DFT results

Compound, Symmetry, Case, Theory, Remark, Result, measured
Zn5HgMg2S8, "P3m1, No. 156", -, PBEsol+D3(BJ), -, volume 21 Å³ per atom, -
rock-salt ScN, Fm-3m, -, AM05, -, density of states within about 0.4 eV of the Fermi level 0.043 states/eV per atom, -
Ag2SrGeS4, "I222, No. 23", -, PET-OMat-S (machine-learned potential), -, lowest optical phonon at the zone centre (negative if imaginary) 51.05 cm⁻¹; mean lattice thermal conductivity at 300 K 0.538 W/(m K); mean lattice thermal conductivity at 300 K with a single isotope of each element 0.540 W/(m K), -
MgCu2SiSeTe3, Cm, "+2.25% biaxial strain in the (001) plane, other dimensions held", HISS, -, "calculated smallest direct gap 1.974 eV; energy relative to the unstrained cell 9.614 meV/atom; mean in-plane stress, positive in tension 2.468 GPa", -
Mn2Ge3S2Se3, "R3m, No. 160", under an applied pressure of 0.5 GPa, PET-OMat-S (machine-learned potential), -, lowest optical phonon at the zone centre (negative if imaginary) -70.58 cm⁻¹, -
Ru4V3Hf, "P4/mmm, No. 123", -, GGA-PBEsol, -, net magnetic moment 0.2 μB per atom, -
TlNaS, "P3m1, No. 156", -, r²SCAN, -, volume 27 Å³ per atom, -
MnRhSb, F-43m, -, HSE, -, volume 19 Å³ per atom, volume 19.34 Å³/atom (diffraction)
Sn2NiRuV2, "I-42d, No. 122", -, MACE-MPA-0 (machine-learned potential), -, elastic constant C44 28.52 GPa; Poisson's ratio (Hill average) 0.381; longitudinal speed of sound in a polycrystal 4.922 km/s; transverse speed of sound in a polycrystal 2.162 km/s; elastic Debye temperature 278.1 K, -
ZnRb2F6, "Fm-3m, No. 225", -, PET-MAD-S 1.6 (machine-learned potential), -, formation energy -2.2 eV per atom, -
Sn2Cs2Cl5I, "Amm2, No. 38", +1% isotropic strain within the (001) plane, mBEEF, -, calculated band gap 1.5 eV, -
Ga2AlLa3Sr3Si3, "C2, No. 5", -, r2SCAN+SOC, -, volume 28 Å³ per atom, -
hcp iron, -, -, HISS, -, calculated band gap 0.0 eV, "Fe (phase not stated): band gap 0 eV (a metal, no gap)"
CuPtTi, "P4/nmm, No. 129", -, MACE-MPA-0 (machine-learned potential), -, volume 15 Å³ per atom, -
Li2HfCl6 (lithium hafnium chloride), "R-3, No. 148", [11-20] axis strained uniaxially by -1%, HSE06+D3, -, lattice constant a 6.310 Å; lattice constant c 17.98 Å; density 3.276 g/cm³; mean distance to the nearest neighbour 2.462 Å; shortest distance from Cl to its first shell of neighbours 2.439 Å; longest distance from Cl to its first shell of neighbours 2.560 Å, -
SnPb2SrTe4, "P2/m, No. 10", -, r²SCAN, doubtful, mean electron effective mass 0.14 electron masses, -
GaIn3P2Sb2, "R3m, No. 160", +1.2% isotropic strain within the (0001) plane, r²SCAN, without LO-TO splitting, highest zone-center phonon frequency 338 cm⁻¹, -
ZnPb3STe2Se, "Pm, No. 6", -, LDA, -, volume 28 Å³ per atom, -
Bi4YLa3, "Cmmm, No. 65", -, HSE, -, bulk modulus 53 GPa, -
Ni5SbTe2, "I4/mmm, No. 139", under an applied pressure of 2 GPa, r2SCAN+rVV10, -, volume 16 Å³ per atom, -
Sn2Au2InPd, "R3m, No. 160", -, MACE-MPA-0 (machine-learned potential), -, shear modulus (Hill average) 5.16 GPa; Young's modulus (Hill average) 15.06 GPa; elastic constant C11 74.13 GPa; elastic constant C12 64.80 GPa; elastic constant C13 53.48 GPa; elastic constant C33 67.83 GPa, -
As4Se3Te3, "Cm, No. 8", -2% isotropic strain within the (100) plane, HSE06+D3(BJ), -, calculated band gap 0.8 eV, "unstrained As2Se1.5Te1.5 (alloy, amorphous): optical gap 0.94 eV (optical absorption edge)"
Sn2AlGaCo4, "Pmmm, No. 47", -, HSE, -, net magnetic moment 0.4 μB per atom, -
rocksalt titanium nitride, -, +1.5% isotropic strain within the (001) plane, r²SCAN, -, "resistivity times mean free path, ρλ (in the basal plane) 6.194 10⁻¹⁶ Ω m²; resistivity times mean free path, ρλ (along c) 5.996 10⁻¹⁶ Ω m²; energy relative to the unstrained cell 9.025 meV/atom; mean in-plane stress, positive in tension 9.625 GPa", -